According to TPSS, monoclinic HfZrNiP (Pm) has a density of states within about 0.2 eV of the Fermi level of 0.678 states/eV per atom.
At the DFT (PBE) level, hexagonal CoBC (P-6m2) shows a lattice constant a of 2.736 Å, a lattice constant c of 3.587 Å, a density of 5.838 g/cm³ and a mean distance to the nearest neighbour of 1.850 Å.
According to PBE+D3(BJ), rhombohedral Bi2Te2S (R3m) has a calculated band gap of 0.6 eV. In experiments on Bi2Te2S (R-3m), the band gap is 0.22 eV (polycrystal, from the Seebeck coefficient against temperature).
At the DFT (PBEsol) level, Ru2CoNi (R-3m) shows a lattice constant a of 2.584 Å, a lattice constant c of 24.84 Å, a density of 11.09 g/cm³, a mean distance to the nearest neighbour of 2.541 Å, a shortest distance from Co to its first shell of neighbours of 2.531 Å and a longest distance from Co to its first shell of neighbours of 2.584 Å.
According to SCAN, HgZn2S3 (P3m1) (+1% biaxial strain in the (0001) plane) has an electron effective mass of 0.14 electron masses.
At the revPBE level, BaSrZr2O6 (Fm-3m) shows a calculated smallest direct gap of 3.350 eV.
At the MACE-MPA-0 (machine-learned potential) level, trigonal InCuSnBi (P3m1) shows a lowest optical phonon at the zone centre (negative if imaginary) of 63.83 cm⁻¹.
According to PBE+U, BaNi2B2O6 (I4/mcm) has a formation energy of -2.3 eV per atom.